DFT results

## Sc3In2Ga2N7 in R3m
WC results
computed band gap: 1.56 eV

## Sn2BiSbSe5 in Cmc21
DFT (PBEsol) results
energy of formation: -0.28 eV per atom

## Pt4CoAl5 in P4/mmm
DFT (PBEsol) results
remark: without LO-TO splitting
top optical phonon: 396 cm⁻¹

## CePtNi3Pd in Imma
DFT (PBEsol) results
volume: 15.0 Å³ per atom

## YAuOS in Cmme, constrained to the LaAuOS lattice
HSE06 hybrid DFT results
computed smallest direct gap: 1.338 eV

## C10HgMn2O10 in P-1
r2SCAN meta-GGA results
hole mass (harmonic mean over directions): 3.782 m_e

## MgHgGe2P4 in I-4
r2SCAN meta-GGA results
elastic Debye temperature: 339.9 K

## YHfIr2 in P4/mmm
rev-vdW-DF2 results
energy of formation: -0.92 eV per atom

## WHf2Se3Te3 in Cm, at 4 GPa
rev-vdW-DF2 results
computed band gap: 0.00 eV

## BaSn5 in P6/mmm
r2SCAN meta-GGA results
lattice constant a: 5.397 Å
lattice constant c: 7.235 Å
density: 6.651 g/cm³
mean distance to the nearest neighbour: 3.140 Å
observed: a = 5.37, c = 7.097 Å (hexagonal, single crystal, 300 K, single-crystal X-ray diffraction)

## C10H8BI2N2 in P-1
rVV10 results
energy of formation: -0.16 eV per atom

## RuCo4NiGa2 in R-3m
DFT (PBEsol) results
density of states within about 0.2 eV of the Fermi level: 0.834 states/eV per atom
spin polarisation near the Fermi level: -44.11 %
largest spin moment on one atom: 1.308 μB

## CsRb3P2F10 in Pmm2
DFT-LDA results
volume: 18.0 Å³ per atom

## ZrSi5C6 in P-4m2
DFT (PBEsol) results
remark: without LO-TO splitting
top optical phonon: 872 cm⁻¹

## Pb2YSbO6 in Fm-3m
G0W0+BSE results
reflectance at 589 nm: 22.34 %
refractive index at 589 nm: 2.793

## Hf2VS2Se4 in P-3m1
rVV10 results
energy of formation: -1.18 eV per atom